DFT results

* IS₄U (P1̄): r²SCAN+rVV10 volume 26 Å³ per atom
* TaNb2WTe8 (Imm2): r²SCAN+rVV10 volume 27 Å³ per atom
* La<sub>8</sub>Si<sub>5</sub>As (No. 82): DFT (r2SCAN) volume 29 Å³ per atom
* CuSbS<sub>2</sub> (No. 15): r²SCAN+rVV10 volume 26 Å³ per atom [experiment: CuSbS2 (Pnma): volume 20.69 Å³/atom (diffraction)]
* MgB12C2 (C2/c): DFT (r2SCAN) volume 7 Å³ per atom
* C<sub>12</sub>H<sub>10</sub>ClIN<sub>2</sub> (No. 2): r²SCAN+rVV10 volume 11 Å³ per atom
* C<sub>2</sub>H<sub>4</sub>Cl<sub>2</sub>HgN<sub>4</sub> (No. 14): r²SCAN+rVV10 volume 13 Å³ per atom [experiment: volume 14.27 Å³/atom (298 K, diffraction)]
* La2Ni3Ga6 (P-62m): DFT (r2SCAN) volume 18 Å³ per atom
* Sr2AgZn3 (Fmmm): DFT (r2SCAN) volume 26 Å³ per atom
* Ho<sub>2</sub>Ge<sub>2</sub>O<sub>7</sub> pyrogermanate: DFT (r2SCAN) volume 13 Å³ per atom
* Ca<sub>2</sub>RhB<sub>10</sub> (No. 55): DFT (r2SCAN) volume 10 Å³ per atom
* Ag<sub>5</sub>Te<sub>4</sub> (No. 2): DFT (r2SCAN) volume 25 Å³ per atom
* AgPbAsO<sub>4</sub> (No. 2): DFT (r2SCAN) volume 15 Å³ per atom
* GdPo (No. 187): r²SCAN+rVV10 volume 32 Å³ per atom
* BaMg<sub>2</sub>In (No. 63): DFT (r2SCAN) volume 32 Å³ per atom
* K<sub>3</sub>V(O<sub>2</sub>)<sub>4</sub> (No. 121): DFT (r2SCAN) volume 14 Å³ per atom
* C<sub>6</sub>H<sub>12</sub>N<sub>2</sub>S<sub>2</sub> (No. 14): r²SCAN+rVV10 volume 9 Å³ per atom [experiment: volume 9.41 Å³/atom (293 K, diffraction)]
* MgZn3 (P63/mmc): DFT (r2SCAN) volume 16 Å³ per atom
* Ba<sub>2</sub>SbAs (No. 8): r²SCAN+rVV10 volume 36 Å³ per atom
* Ag<sub>15</sub>In<sub>4</sub>Sn (No. 123): DFT (r2SCAN) volume 18 Å³ per atom
* Pt<sub>3</sub>CuAl (No. 63): DFT (r2SCAN) volume 14 Å³ per atom
* zinc-blende MnTe: r²SCAN+rVV10 volume 31 Å³ per atom [experiment: MnTe (P63/mmc): volume 25.70 Å³/atom (300 K, diffraction)]
* MgNb3S6 (P6322): DFT (r2SCAN) volume 19 Å³ per atom
* Fe<sub>2</sub>(NH<sub>3</sub>)<sub>10</sub>OCl<sub>4</sub>·8NH<sub>3</sub> (No. 2): r²SCAN+U+rVV10 volume 9 Å³ per atom
* La<sub>2</sub>NiPt<sub>3</sub>Sb<sub>4</sub> (No. 115): DFT (r2SCAN) volume 22 Å³ per atom
* GePH (No. 36): r²SCAN+rVV10 volume 17 Å³ per atom
* ScZnAlSn (No. 47): DFT (r2SCAN) volume 19 Å³ per atom
* Ti4In2BN (P-3m1): DFT (r2SCAN) volume 15 Å³ per atom
* La<sub>2</sub>Au<sub>3</sub>Si (No. 69): DFT (r2SCAN) volume 24 Å³ per atom
* YSc(AsO<sub>4</sub>)<sub>2</sub> (No. 119): DFT (r2SCAN) volume 12 Å³ per atom
* La<sub>2</sub>Ni<sub>3</sub>AgAs<sub>4</sub> (No. 115): DFT (r2SCAN) volume 18 Å³ per atom
* RbCuVCl<sub>6</sub> (No. 5): r²SCAN+U+rVV10 volume 27 Å³ per atom